DFT results

Calculations on tetragonal BaSc2HfO6 in P4/mmm, tetragonal with DFT (PBEsol) yield a calculated smallest direct gap of 1.617 eV.
With DFT (PBE), we obtain for orthorhombic CsNaCd8P6 in Pmmm, orthorhombic a volume of 25.9 Å³ per atom.
Calculations on tetragonal ReMoO6 in P4mm, tetragonal with PET-OMAD-S (machine-learned potential) (remark: without LO-TO splitting) yield a highest zone-center phonon frequency of 956 cm⁻¹.
With DFT (PBE), we obtain for Ag2Na2Cl3Br in Pmm2 a mean electron effective mass of 0.34 electron masses.
Calculations on tetragonal C5HfN8 in I-4, tetragonal with DFT (PBEsol) yield a hole mass (harmonic mean over directions) of 2.983 m_e.
With DFT (PBE), we obtain for monoclinic caustic soda in P21/m, monoclinic (+0.75% (010) biaxial strain) a calculated smallest direct gap of 3.062 eV.
With hybrid DFT (HSE06), we obtain for K2BaGeO4 in C2 (on the lattice of K2PbGeO4) a calculated band gap of 4.46 eV.
With DFT (PBEsol), we obtain for monoclinic WMoN3F3 in Cm, monoclinic a volume of 15.4 Å³ per atom.
Calculations on 8H-ZnS in P63mc (-0.8% biaxial strain in the (0001) plane) with PET-OMAD-S (machine-learned potential) yield an energy relative to the unstrained cell of 1.209 meV/atom and a mean in-plane stress, positive in tension of -1.276 GPa.
Calculations on trigonal PbSiGe2 in P3m1, trigonal (+3% (0001) biaxial strain) with DFT (PBEsol) yield a lattice constant a of 4.265 Å, a lattice constant c of 13.73 Å, a density of 5.841 g/cm³, a mean distance to the nearest neighbour of 2.525 Å, a shortest distance from Si to its first shell of neighbours of 2.407 Å and a longest distance from Si to its first shell of neighbours of 2.687 Å.
With MACE-MPA-0 (machine-learned potential), we obtain for tetragonal K2Ca2AsP in P4mm, tetragonal a lowest optical phonon at the zone centre (negative if imaginary) of 52.53 cm⁻¹.
Calculations on RuIr2Co in C2/m (+0.8% biaxial strain in the (001) plane) with WC yield a net magnetic moment of 0.33 μB per atom.
With DFT (PBE), we obtain for orthorhombic Sr3Ru2SnO9 in Cmmm, orthorhombic a volume of 13.0 Å³ per atom.
With PET-OMat-S (machine-learned potential), we obtain for hexagonal Cu2OSe in P-6m2, hexagonal (external pressure of 6 GPa) a volume of 14.8 Å³ per atom.
Calculations on orthorhombic ordered W0.5Mo0.5N in Pmm2, orthorhombic with DFT-LDA (remark: doubtful: it includes the strain energy of another functional's geometry) yield a formation energy of -0.65 eV per atom.
With vdW-DF-C09, we obtain for trigonal Ti3Mo3C2O4 in P-3m1, trigonal (remark: doubtful: the average over energy may be far from the value at the Fermi level itself, and can even change the other way) a density of states within about 0.4 eV of the Fermi level of 0.526 states/eV per atom.
Calculations on orthorhombic RuCoCuAl3 in Amm2, orthorhombic with DFT (PBE) yield a net magnetic moment of 0.08 μB per atom.
Experimentally, ZnO (P63mc) has a volume of 11.90 Å³/atom (293 K, diffraction). Calculations on wurtzite zinc monoxide with DFT (PBEsol) yield a volume of 11.8 Å³ per atom.
With HSE06@PBE, we obtain for Mo4S7Se in Pm (-4.5% biaxial strain in the (001) plane, other dimensions held) a calculated band gap of 1.25 eV.
Calculations on rhombohedral MgInAlO4 in R3m, rhombohedral (ε_[0001] = +1.5%, uniaxial) with DFT (PBEsol) yield an energy relative to the unstrained cell of 1.464 meV/atom and a uniaxial stress, positive in tension of 2.954 GPa.
With DFT (PBEsol), we obtain for rhombohedral ordered Ga0.75In0.25P in R3m, rhombohedral a mean electron effective mass of 0.12 electron masses.
With r2SCAN+D3(BJ), we obtain for orthorhombic GeSiP2Cl2 in Pmm2, orthorhombic a density of 2.740 g/cm³, a mean distance to the nearest neighbour of 2.250 Å, a lattice constant a of 3.520 Å, a lattice constant b of 3.566 Å, a lattice constant c of 11.28 Å and a mean distance from the P site to its 2 nearest neighbours of 2.181 Å.
Calculations on monoclinic MoReS2Se2 in Cm, monoclinic (ε_[010] = -0.8%, uniaxial) with PBE+D3(BJ) yield a lattice constant a of 25.52 Å, a lattice constant b of 3.146 Å, a lattice constant c of 5.551 Å, a density of 7.684 g/cm³, a mean distance to the nearest neighbour of 2.425 Å and a shortest distance from Mo to its first shell of neighbours of 2.391 Å.
Calculations on MnSnSe3 in R3 (-1% uniaxial strain along [0001]) with WC yield a density of states within about 0.2 eV of the Fermi level of 0.417 states/eV per atom, a spin polarisation near the Fermi level of 15.08 % and a largest spin moment on one atom of 4.035 μB.
Calculations on tetragonal PbCaSn2O6 in P4/mmm, tetragonal with DFT-LDA yield a volume of 12.7 Å³ per atom.
With DFT (PBEsol), we obtain for triclinic Na6AsPS4Se4 in P1, triclinic (+0.5% (001) biaxial strain) a calculated band gap of 1.00 eV.
With PET-OMat-S (machine-learned potential), we obtain for cubic CaHoPd2 in Fm-3m, cubic (+3% (001) biaxial strain, out-of-plane dimension fixed) (remark: not the ground state) an energy relative to the unstrained cell of 18.74 meV/atom and a mean in-plane stress, positive in tension of 4.369 GPa.
With DFT (PBE), we obtain for tetragonal BaSrNb2O6 in P4/mmm, tetragonal a density of states within about 0.2 eV of the Fermi level of 0.255 states/eV per atom.
Calculations on rhombohedral Mg2TiSiO6 in R3, rhombohedral (under uniaxial strain of +3% in the [0001] direction, other dimensions fixed) with DFT (PBE) yield a mean distance to the nearest neighbour of 1.883 Å, a shortest distance from Ti to its first shell of neighbours of 1.906 Å and a longest distance from Ti to its first shell of neighbours of 2.065 Å.
Calculations on orthorhombic KRbAu2O4 in Amm2, orthorhombic with HSE06@PBE yield a calculated band gap of 3.29 eV.
Calculations on HfSeS in P-3m1 with optB88-vdW yield a hole mass (harmonic mean over directions) of 0.273 m_e.
With DFT (PBE), we obtain for orthorhombic NbMo in Cmmm, orthorhombic a density of 9.333 g/cm³, a mean distance to the nearest neighbour of 2.780 Å, a lattice constant a of 3.229 Å, a lattice constant b of 4.599 Å, a lattice constant c of 4.525 Å and a mean distance from the Nb site to its 14 nearest neighbours of 2.980 Å.